First-principles data

Nb₂EuO₆ in P4/mmm (+2% uniaxial deformation along [001], cell otherwise fixed) was studied in SevenNet-0 (machine-learned potential), where its elastic strain energy equals 5.502 meV per atom and its uniaxial stress (+ tensile, − compressive) equals 5.924 GPa.
Within DFT-PBE, ZnBaOSe in Pm (+3% (001) biaxial strain) is found to have a mean biaxial stress (tension positive) of 1.585 GPa.
CoI₂ in P4/mmm was studied in SCAN (remark: not the ground state), where its electronic density of states near the Fermi level (within about 0.2 eV) equals 0.649 states/eV per atom, its Fermi-surface average of v_F equals 3.525 10⁵ m/s, its spin polarisation in the vicinity of the Fermi level equals -56.99 % and its highest spin moment of any atom equals 2.196 μ_B.
Experimentally, Si0.5Ge0.5 (alloy, amorphous) has an optical gap of 1.43 eV (film, hydrogenated a-Si,Ge:H, about 50 at.% Ge, magnetron sputtered, Tauc plot). Within HSE06@PBE, SiGe in Pm (-1% biaxial strain in the (001) plane) is found to have a calculated electronic band gap of 0.9 eV.
InCu7O4 in C2/m was studied in DFT-PBEsol (remark: without LO-TO splitting), where its maximum zone-center phonon frequency (no LO-TO splitting) equals 655 cm^-1.
Measurements on ScN (rock-salt, Fm-3m) find a smallest direct gap of 2.1 eV. Within DFT (LDA), layered hexagonal ScN (initial structure: wurtzite) is found to have a calculated lowest direct band-gap energy E_dir of 1.007 eV.
ordered ScGe₀.₅Si₀.₅ in Amm2 (+1% equibiaxial strain in (001), other strain components zero) was studied in MACE-MPA-0 (machine-learned potential), where its elastic strain energy equals 2.730 meV per atom and its mean biaxial stress (tension positive) equals 2.291 GPa.
Within DFT-PBEsol, In2GaAlO6 in P-6m2 (+3.6% biaxial strain in the (0001) plane) is found to have a cell parameter a of 3.412 Å, a unit cell dimension c of 11.58 Å, a crystallographic density D_x of 6.008 g/cc, a mean NN distance of 1.970 Å, a shortest In–neighbor distance in the first coordination shell of 2.210 Å and a maximum distance from In to its first-shell neighbors of 2.212 Å.
Within DFT-PBE, ordered Hf₀.₇₅Zr₀.₂₅C in R3̄m (-1.5% [0001] uniaxial strain) is found to have a volume per atom of 13 A^3/atom.
Experiment gives AlAs (F-43m) a shear modulus of 42.4 GPa and a Young's modulus of 116 GPa. WZ AlAs was studied in DFT-PBEsol, where its modulus of rigidity (Hill average) equals 37.84 GPa, its polycrystalline Young's modulus (Hill) equals 96.67 GPa, its elastic stiffness coefficient c11 equals 128.2 GPa, its elastic stiffness coefficient c12 equals 50.61 GPa and its elastic stiffness coefficient c13 equals 36.72 GPa.
Within PW91, a sheet of GeSe is found to have a hole effective mass (harmonic mean over directions) of 0.216 m₀.
In the lab, AlRu (Pm-3m) shows a bulk modulus of 208 GPa (polycrystal, experimental column of Table 8). Within MACE-MPA-0 (machine-learned potential), CsCl-type AlRu is found to have a compression modulus of 190 GPa.
NaRbSe in F4̄3m was studied in SevenNet-l3i5 (machine-learned potential), where its elastic stiffness coefficient c11 equals 31.27 GPa, its elastic stiffness coefficient c12 equals 12.12 GPa and its elastic stiffness coefficient c44 equals -2.56 GPa.
TiSiC₂ in P3m1 (+1% uniaxial deformation along [0001], cell otherwise fixed) was studied in DFT-HSE06, where its calculated lowest direct band-gap energy E_dir equals 1.678 eV.
Cu2SSe in P3m1 (at 10 GPa) was studied in DFT-PBE, where its electronic density of states near the Fermi level (within about 0.4 eV) equals 0.306 states/eV per atom.
Within DFT (LDA), Ni₂Au₂NaP₄ in P3̄m1 (remark: doubtful) is found to have an electronic density of states near the Fermi level (within about 0.2 eV) of 0.492 states/eV per atom.
Experimentally, unstrained AgNiO2 (2H delafossite, charge-ordered tripled cell, P6322) has an ordered moment of 1.552 μB (for Ni, 4 K, neutron powder diffraction). 3R-AgNiO2 in R-3m (-0.8% uniaxial strain along [11-20]) was studied in DFT-PBE, where its electronic density of states near the Fermi level (within about 0.2 eV) equals 0.519 states/eV per atom, its Fermi-surface average of v_F equals 2.268 10⁵ m/s, its spin polarisation in the vicinity of the Fermi level equals 76.00 %, its highest spin moment of any atom equals 0.730 μ_B, its elastic strain energy equals 0.214 meV per atom and its uniaxial stress (+ tensile, − compressive) equals -0.724 GPa.
A freestanding sheet of ZrPbBr₆ (isotropic in-plane strain of -1.5%) was studied in DFT-PBEsol, where its calculated lowest direct band-gap energy E_dir equals 2.681 eV.
orthorhombic MgGeN2 in Pna21 (+3% uniaxial strain along [010]) was studied in DFT-PBE, where its CBM effective mass equals 0.24 m₀.
Within DFT-PBEsol, ZnCu₃NiCo₃ in P6̄m2 (external pressure of 2 GPa) is found to have an electronic density of states near the Fermi level (within about 0.2 eV) of 0.805 states/eV per atom, a spin polarisation in the vicinity of the Fermi level of -52.51 % and a highest spin moment of any atom of 1.518 μ_B.
Pb2BiNbO6 in P4/mmm was studied in SevenNet-l3i5 (machine-learned potential), where its ΔH_f equals -1.4 eV/atom.
Within DFT-r2SCAN, VWZr₂O₈ in Cmmm (-1% (001) biaxial strain) is found to have a volume per atom of 12 A^3/atom.
Within PET-OMat-S (machine-learned potential), PtZrSi₂ in Pmma is found to have a modulus of rigidity (Hill average) of 56.78 GPa, a polycrystalline Young's modulus (Hill) of 148.8 GPa, a highest zone-center phonon frequency of the computed cell of 376.5 cm^-1, a Poisson's ratio (Hill) of 0.310, a polycrystalline longitudinal elastic wave velocity v_l of 4.909 km s⁻¹ and a speed of sound (shear waves, polycrystal) of 2.577 km s⁻¹.
Within SevenNet-0 (machine-learned potential), Ti₂PbSrO₆ in I4̄2m (remark: without LO-TO splitting) is found to have a maximum zone-center phonon frequency (no LO-TO splitting) of 774 cm^-1.